Computed values

Ba4RhO6 [No. 139] / AM05 / density of states N(E) averaged over approximately EF ± 0.4 eV: 0.390 states/eV per atom
D03 Fe3Ga, tin dopant on an iron site (next to 4 Fe and 4 Ga), substitution level 1/24 / r2SCAN (remark: doubtful: the average over energy may be far from the value at the Fermi level itself, and can even change the other way) / density of states N(E) averaged over approximately EF ± 0.4 eV: 0.658 states/eV per atom
Al2MnWO8 [No. 65] / PBEsol / theoretical largest Eg near the Fermi energy: 0.374 eV / theoretical energy gap between occupied and unoccupied states: 0.374 eV
Pt3In [No. 12], neutral platinum vacancy (site 1 of 3), 32-atom supercell / HSE06 / density of states N(E) averaged over approximately EF ± 0.4 eV: 0.390 states/eV per atom
LiCl2 [No. 2], magnesium dopant on a lithium site, substitution level 1/8 / r²SCAN0 (remark: doubtful) / theoretical largest Eg near the Fermi energy: 3.562 eV
ThCr2Si2-type TbFe2Ge2 [No. 139] / BEEF-vdW / magnetic moment: 1.39 Bohr magnetons per atom; vs lab value: saturation moment per atom = 1.7 μB (in a saturating field, along c, 2 K, SQUID magnetisation at 70 kOe)
LaBr2, selenium dopant on a bromine site in a sheet, substitution level 1/24 / r2SCAN (remark: doubtful: the cells may differ in a second way, such as a distortion that only some of them made, so their differences needn't come from the stated change) / electron work function: 4.04 eV
Ag2HgSI2 [Cmc21], (100) surface, 13.6 Å film / HSE06 / surface energy σ: 0.11 J m-2
W4Mo2C3 [No. 8], (010)-oriented surface, 18.0 Å thick / BEEF-vdW / electron work function: 4.74 eV
La2PtSi [No. 11] / r2SCAN / B0: 69 GPa
YRhBC [No. 129], neutral native rhodium interstitial, 32-atom cell, chemical potentials of the pure elements / r2SCAN / formation energy: 3.11 eV
Cs3RbMg4P4 [No. 107] / HSE06 (remark: doubtful) / directional harmonic mean hole mass ⟨1/mh*⟩⁻¹: 0.784 m_0
Pt2PdGe4 [No. 166], (11-20)-oriented surface, 7.9 Å thick / r2SCAN / mean NN distance: 2.475 Å / vertical distance between the film's topmost and bottommost nuclei: 6.447 Å / shortest interatomic distance d_min: 2.401 Å
BaCaLa2Rh [No. 10], scandium dopant on a calcium site, substitution level 1/6 / HSE06 / substitutional energy: 0.20 eV
Li3RhH4 [Cmcm], Fe substituting for Rh, 1 in 8 / r2SCAN / theoretical energy gap between occupied and unoccupied states: 0.091 eV
alpha-TeO2 [No. 92], bromine dopant on an oxygen site, substitution level 1/16 / r2SCAN (remark: doubtful) / substitutional energy: 2.98 eV